First-principles data

Calculations on Mn2NiSb2 in P-6m2 with r2SCAN meta-GGA yield a maximum magnetic moment on an individual atom of 3.91 Bohr magnetons, a volume magnetization μ_0M of 0.00 T, a Fermi-level spin polarization magnitude of 0.0 % and a FM stabilisation energy against the most favourable competing order of -24 meV per magnetic atom.
With a Pourbaix diagram (r²SCAN+rVV10, with tabulated energies of ions and oxides), we obtain for La3SbSe3 in C2 (pH: 7) a thermodynamic driving force for aqueous decomposition at pH 7 and a potential of 0 V of 0.77 eV per atom, a mole fraction of constituent elements other than O and H leached or evolved as gas at 0 V, pH 7 of 64 % and a V(O-containing solid products)/V(parent) at pH 7, E = 0 V of 0.0.
With r²SCAN+U fit to orders, we obtain for Ra2MnCl6 in R-3 (transition: Néel) a Weiss temperature θ from a fit to spin-configuration energies of -6 K.
Calculations on Fe3O(TeO3)3Cl in P21/c with r²SCAN+U yield a crystallographic density D_x of 5.03 g/cm3 and a ΔE vs. competing phases of 1 meV atom⁻¹.
With HSE06 hybrid DFT, we obtain for cubic double perovskite lead lutetium tantalate a calculated band gap E_g of 3.49 eV.
Calculations on RbTaOF4 in C2 with r²SCAN+rVV10 yield a volume per atom of 15.4 A^3/atom.
Calculations on TiO2 (titanium dioxide) in Pnma with DFT (PBE) yield a calculated minimum vertical gap between the valence and conduction bands of 3.14 eV. In the lab, TiO2 (anatase, I41/amd) shows a smallest direct gap of 3.5 eV.
Calculations on MgHfTe3 in Fddd with r²SCAN+rVV10 yield a formation enthalpy of -0.89 eV per atom.
Calculations on Mn2GeO5 in C2/c with r2SCAN meta-GGA yield a net magnetic moment μ of 0.00 μB/atom.
With r2SCAN meta-GGA, we obtain for Ba3MoO6 in R-3 a net magnetic moment μ of 0.00 μB/atom.
Calculations on La3SnN in Pm-3m with DFT (PBE) yield a formation enthalpy of -0.99 eV per atom.
With r2SCAN meta-GGA, we obtain for Na2BiAuO4 in P-1 a modulus of elasticity in shear of 21 GPa and a modulus of elasticity of 53 GPa.